Simulation summary

| Crystal | Space group | System | experiment | Theory | Remark | Result |
|---|---|---|---|---|---|---|
| TaMoSe4 | P-6m2 | - | - | PBE+D3(BJ) | - | theoretical density 7.986 g/cc; average nearest-neighbour interatomic distance 2.562 angstrom; length of lattice vector a 3.354 angstrom; c-axis lattice parameter 12.65 angstrom; mean distance d_avg of the 6 nearest atoms from the Ta site 2.581 angstrom |
| SnC | R-3m | - | - | PBE | - | theoretical density 6.358 g/cc; average nearest-neighbour interatomic distance 1.890 angstrom; length of lattice vector a 3.578 angstrom; c-axis lattice parameter 18.48 angstrom; mean distance d_avg of the 3 nearest atoms from the Sn site 2.241 angstrom |
| CuBiTe2 | R3m | - | - | PBE | - | theoretical density 6.501 g/cc; average nearest-neighbour interatomic distance 2.747 angstrom; length of lattice vector a 4.474 angstrom; c-axis lattice parameter 23.32 angstrom; average first-shell bond length around the Te site 2.828 angstrom |
| cubic CaMoO3 | - | - | CaMoO3 (perovskite type, Pnma): density = 5.171 g/cm³ (X-ray cell volume) | PBE | - | theoretical density 4.933 g/cc; average nearest-neighbour interatomic distance 2.142 angstrom; length of lattice vector a 3.957 angstrom; mean distance d_avg of the 6 nearest atoms from the Mo site 1.978 angstrom |
| In | Cmce | - | In (distorted ccp, I4/mmm): density = 7.31 g/cm³ | PBEsol | doubtful | theoretical density 6.730 g/cc |
| KBiHf2O6 | Amm2 | - | - | PBEsol | - | theoretical density 8.368 g/cc; average nearest-neighbour interatomic distance 2.126 angstrom; length of lattice vector a 8.220 angstrom; b lattice parameter 5.748 angstrom; c-axis lattice parameter 5.889 angstrom; mean distance d_avg of the 11 nearest atoms from the Bi site 2.794 angstrom |
| RuNi3Si4 | Pm | - | - | PBE | - | theoretical density 6.412 g/cc; average nearest-neighbour interatomic distance 2.324 angstrom; length of lattice vector a 5.445 angstrom; b lattice parameter 3.072 angstrom; c-axis lattice parameter 6.030 angstrom; interaxial angle β in the conventional cell 90.13 degrees |
| Al6N5As | R32 | - | - | r²SCAN+rVV10 | - | theoretical density 2.975 g/cc; average nearest-neighbour interatomic distance 1.857 angstrom; length of lattice vector a 5.668 angstrom; c-axis lattice parameter 18.47 angstrom; average first-shell bond length around the Al site 1.833 angstrom |
| HfRu2NiSi4 | Pm | - | - | r²SCAN | - | theoretical density 7.987 g/cc; average nearest-neighbour interatomic distance 2.357 angstrom; length of lattice vector a 6.036 angstrom; b lattice parameter 3.073 angstrom; c-axis lattice parameter 6.186 angstrom; interaxial angle β in the conventional cell 91.77 degrees |
| Rb2S3 | Cmc2_1 | - | density = 2.68 g/cm³, a = 7.513, b = 10.375, c = 7.769 Å (diffraction, on the paper's own axes) | r²SCAN | - | theoretical density 2.893 g/cc; average nearest-neighbour interatomic distance 2.569 angstrom; length of lattice vector a 7.502 angstrom; b lattice parameter 10.53 angstrom; c-axis lattice parameter 7.760 angstrom; average first-shell bond length around the Rb site 3.478 angstrom |
| Hf2RuTiO8 | C222 | - | - | PBEsol | - | theoretical density 6.897 g/cc; average nearest-neighbour interatomic distance 1.981 angstrom; length of lattice vector a 5.534 angstrom; b lattice parameter 9.961 angstrom; c-axis lattice parameter 5.537 angstrom; mean distance d_avg of the 6 nearest atoms from the Ru site 1.996 angstrom |
| Ag5NBr2 | R-3m | - | - | PBEsol | - | theoretical density 7.465 g/cc; average nearest-neighbour interatomic distance 2.511 angstrom; length of lattice vector a 4.059 angstrom; c-axis lattice parameter 33.35 angstrom; mean distance d_avg of the 7 nearest atoms from the Br site 2.934 angstrom |
| CaCu5-type LaCu5 | - | - | a = 5.18, c = 4.13 Å (D2d) | PBEsol | - | theoretical density 8.380 g/cc; average nearest-neighbour interatomic distance 2.571 angstrom; length of lattice vector a 5.083 angstrom; c-axis lattice parameter 4.043 angstrom; average first-shell bond length around the Cu site 2.513 angstrom |
| LaPO4 | Cmcm | - | LaPO4 (monazite, P21/c): density = 5.08 g/cm³ (calculated from cell) | LDA | - | theoretical density 5.795 g/cc; average nearest-neighbour interatomic distance 1.748 angstrom; length of lattice vector a 3.848 angstrom; b lattice parameter 12.69 angstrom; c-axis lattice parameter 5.491 angstrom; mean distance d_avg of the 6 nearest atoms from the P site 1.912 angstrom |
| Nb3WO8 | Cmmm | - | - | r²SCAN | - | theoretical density 7.017 g/cc; average nearest-neighbour interatomic distance 1.995 angstrom; length of lattice vector a 6.989 angstrom; b lattice parameter 7.026 angstrom; c-axis lattice parameter 5.691 angstrom |
| K6ZnTe4 | P63mc | - | - | PBE | - | theoretical density 3.040 g/cc; average nearest-neighbour interatomic distance 3.179 angstrom; length of lattice vector a 10.98 angstrom; c-axis lattice parameter 8.477 angstrom; mean distance d_avg of the 4 nearest atoms from the Zn site 2.756 angstrom |
| InB7N8 | Cm | - | - | PBE+D3(BJ) | - | theoretical density 2.774 g/cc; average nearest-neighbour interatomic distance 1.493 angstrom; length of lattice vector a 16.90 angstrom; b lattice parameter 2.539 angstrom; c-axis lattice parameter 8.718 angstrom; interaxial angle β in the conventional cell 104.4 degrees |
| AgCuNiSn | F-43m | biaxially strained by +1.5% in the (001) plane | - | PBE | - | theoretical density 9.365 g/cc; average nearest-neighbour interatomic distance 2.719 angstrom; minimum first-shell coordination distance d_min of Ni 2.719 angstrom; maximum first-shell bond length around nickel 2.719 angstrom |
| CdPbSeTe | P3m1 | - | - | PBEsol | - | theoretical density 6.001 g/cc; average nearest-neighbour interatomic distance 2.749 angstrom; length of lattice vector a 4.623 angstrom; c-axis lattice parameter 7.868 angstrom; mean distance d_avg of the 4 nearest atoms from the Pb site 2.974 angstrom |
| BiPb2TaO6 | Fm-3m | - | - | PBE | - | theoretical density 9.415 g/cc; average nearest-neighbour interatomic distance 2.234 angstrom; length of lattice vector a 8.596 angstrom; mean distance d_avg of the 6 nearest atoms from the Bi site 2.305 angstrom |
| TiN | P6_3/mmc | - | TiN (Fm-3m): density = 5.43 g/cm³ (theoretical (fully dense) value) | PBEsol | - | theoretical density 5.532 g/cc; average nearest-neighbour interatomic distance 2.104 angstrom; length of lattice vector a 2.910 angstrom; c-axis lattice parameter 5.064 angstrom; mean distance d_avg of the 6 nearest atoms from the Ti site 2.104 angstrom |
| V6SiAs | Pm-3 | -1.5% uniaxial strain along [001] | - | r²SCAN | - | theoretical density 6.588 g/cc; average nearest-neighbour interatomic distance 2.375 angstrom; minimum first-shell coordination distance d_min of Si 2.591 angstrom; maximum first-shell bond length around silicon 2.623 angstrom; average lateral strain 0.410 % |
| La2RuAlO6 | P4/mmm | - | - | PBEsol | - | theoretical density 7.281 g/cc; average nearest-neighbour interatomic distance 2.059 angstrom; length of lattice vector a 3.856 angstrom; c-axis lattice parameter 7.699 angstrom; mean distance d_avg of the 6 nearest atoms from the Ru site 1.954 angstrom |
| PbZnSeTe | P3m1 | - | - | LDA | - | theoretical density 6.537 g/cc; average nearest-neighbour interatomic distance 2.632 angstrom; length of lattice vector a 4.062 angstrom; c-axis lattice parameter 8.517 angstrom; mean distance d_avg of the 4 nearest atoms from the Zn site 2.500 angstrom |
| InB3Sb4 | Pmm2 | - | - | PBE | - | theoretical density 6.000 g/cc; average nearest-neighbour interatomic distance 2.375 angstrom; length of lattice vector a 3.816 angstrom; b lattice parameter 8.141 angstrom; c-axis lattice parameter 5.651 angstrom; mean distance d_avg of the 4 nearest atoms from the B site 2.336 angstrom |
| VZr | Pm-3m | ε_[001] = +1.2%, uniaxial | - | PBEsol | - | theoretical density 6.446 g/cc; average nearest-neighbour interatomic distance 2.876 angstrom; minimum first-shell coordination distance d_min of V 2.876 angstrom; maximum first-shell bond length around vanadium 2.876 angstrom; average lateral strain -0.446 % |
| Pb2Mg2SeTe3 | Pmmm | - | - | r²SCAN | - | theoretical density 6.466 g/cc; average nearest-neighbour interatomic distance 3.047 angstrom; length of lattice vector a 4.353 angstrom; b lattice parameter 6.257 angstrom; c-axis lattice parameter 8.720 angstrom; mean distance d_avg of the 6 nearest atoms from the Mg site 3.097 angstrom |
| B2 CoGa | Pm-3m | - | a = 2.87 Å (CsCl (B2) type) | PBE | - | theoretical density 8.930 g/cc; average nearest-neighbour interatomic distance 2.495 angstrom; length of lattice vector a 2.881 angstrom; mean distance d_avg of the 8 nearest atoms from the Ga site 2.495 angstrom |
| LiAuCuAl | F-43m | - | - | PBEsol | - | theoretical density 8.979 g/cc; average nearest-neighbour interatomic distance 2.605 angstrom; length of lattice vector a 6.017 angstrom; mean distance d_avg of the 8 nearest atoms from the Cu site 2.605 angstrom |
| ordered Sn0.125Si0.875 | R3 | - | - | PBE | - | theoretical density 3.292 g/cc; average nearest-neighbour interatomic distance 2.388 angstrom; length of lattice vector a 9.735 angstrom; c-axis lattice parameter 5.814 angstrom; mean distance d_avg of the 4 nearest atoms from the Sn site 2.629 angstrom |
| PbCaZrSnO6 | F-43m | - | - | PBEsol | - | theoretical density 6.740 g/cc; average nearest-neighbour interatomic distance 2.205 angstrom; length of lattice vector a 8.169 angstrom; mean distance d_avg of the 6 nearest atoms from the Zr site 2.054 angstrom |
| B2 TiFe | - | - | density = 6.5 g/cm³ (298 K, as-cast), a = 2.976 Å (superlattice lines not definitely detectable, X-ray diffraction) | PBEsol | - | theoretical density 6.968 g/cc; average nearest-neighbour interatomic distance 2.523 angstrom; length of lattice vector a 2.913 angstrom; mean distance d_avg of the 12 nearest atoms from the Fe site 2.653 angstrom |